With HSE, we obtain for monoclinic yttrium scandium indium nitride (YSc4InN6) in Pm a calculated E_g of 1.6 eV.
Calculations on hexagonal Sc-Ti compound ScTi7 in P-6m2 with r2SCAN-L (remark: doubtful: it includes the strain energy of another functional's geometry) yield a formation energy from the elements of 0.0 eV/atom.
Calculations on AlBN2 in P-4m2 with HSE yield a calculated E_g of 4.0 eV.
With r²SCAN, we obtain for trigonal BaSi2 in P-3m1 a lowest ω_opt(Γ) (< 0 if imaginary) of 138.6 cm⁻¹.
Calculations on LaNi2P2 in I4/mmm (+2% biaxial strain in the (001) plane, other dimensions held) with r²SCAN yield a phonon contribution to the basal-plane electrical resistivity at 300 K of 65.37 μΩ cm, a phonon-limited resistivity along the c axis at 300 K of 37.63 μΩ cm, a λ_ep of 0.831 and an electronic mean free path at T = 300 K of 4.035 nm. Measurements on unstrained LaNi2P2 (I4/mmm) find a resistivity of 152 μΩ cm (polycrystal, 300 K, four-probe ac).
Calculations on VTaNbC3 in P-3m1 with PET-OMat-S (machine-learned potential) yield a Hill-averaged shear modulus G_H of 179.7 GPa, an isotropic Young's modulus in the Voigt–Reuss–Hill (VRH) scheme of 447.0 GPa, an elastic constant C11 of 522.7 GPa, an elastic constant C12 of 170.3 GPa, an elastic constant C13 of 185.0 GPa and an elastic constant C33 of 487.1 GPa.
Calculations on orthorhombic AgNCO in Cmcm (-1% isotropic strain within the (100) plane) with MACE-MPA-0+D3(BJ) (machine-learned potential) yield an E(ε) − E(0) of 0.701 meV/atom and an avg. in-plane stress (+ = tension) of -0.730 GPa.
Calculations on rhombohedral HgMn3S2Te2 in R3m with GGA-PBEsol (remark: not the ground state) yield a net spin moment of 1.8 Bohr magnetons per atom.
Calculations on tetragonal Hf-Zn compound HfZn in P4/mmm with HSE yield an average volume per atom of 18 Å^3/atom.
Calculations on monoclinic titanium rhenium tin sulfide (TiReSn2S8) in C2/m with GGA-PBEsol yield a bulk elastic modulus of 37 GPa.
With GGA-PBEsol, we obtain for orthorhombic zirconium titanium nitride (ZrTi3N2) in Amm2 a formation energy from the elements of -1.4 eV/atom.
With rev-vdW-DF2, we obtain for tetragonal Pt-Pd-Al compound PtPd2Al in P4/mmm a Debye temperature Θ_D from the average sound velocity of 327.8 K.
Calculations on tetragonal magnesium zinc oxide (MgZnO2) in P-4m2 (P = 10 GPa) with GGA-PBEsol yield a calculated E_g of 2.1 eV. As measured, Mg0.5Zn0.5O (alloy) has a band gap of 4.5 eV (film).
With r²SCAN, we obtain for tetragonal zirconium indium aluminum carbide (Zr2InAlC) in P4/mmm an average volume per atom of 17 Å^3/atom.
With HSE, we obtain for monoclinic tin lead silicide (Sn2PbSi) in C2/m an average volume per atom of 32 Å^3/atom.
Calculations on 1T-PtSe2 in P-3m1 (+1.5% uniaxial strain along [11-20]) with vdW-DF2 (remark: without LO-TO splitting) yield a highest optical phonon frequency at Γ of 196 cm⁻¹.
Calculations on Mo3Pd in Pm-3n with HSE yield a mean density of states in a window of roughly ±0.2 eV centred on E_F of 0.688 states/eV per atom.
With HSE, we obtain for orthorhombic lanthanum indate in Pnma (-1.5% [100] uniaxial strain) a calculated E_g of 4.4 eV.
With DFT-LDA, we obtain for trigonal ZrSeTe in P-3m1 (remark: without LO-TO splitting) a highest optical phonon frequency at Γ of 249 cm⁻¹.
Calculations on Mo2GaC MAX phase in P63/mmc with HSE03 yield a mean density of states in a window of roughly ±0.2 eV centred on E_F of 0.480 states/eV per atom.
Calculations on trigonal Ga2AlBSb4 in P3m1 with PET-OMat-S (machine-learned potential) yield a bulk elastic modulus of 52 GPa.
Calculations on cubic barium titanium tin oxide (Ba2TiSnO6) in Fm-3m with HSE yield a calculated minimum direct band gap of 4.633 eV.
Calculations on orthorhombic antimony selenide in Pnma (-2% isotropic strain within the (010) plane) with rVV10 (remark: without LO-TO splitting) yield a highest optical phonon frequency at Γ of 203 cm⁻¹. In the lab, unstrained Sb2Se3 (orthorhombic Pbnm, Pnma) shows a highest zone-centre phonon of 213.3 cm⁻¹ (single crystal, Raman spectroscopy).
Calculations on scheelite lutetium orthovanadate with SevenNet-l3i5 (machine-learned potential) yield an average volume per atom of 12 Å^3/atom. In the lab, LuVO4 (I41/amd) shows a volume of 12.80 Å³/atom (298 K, diffraction).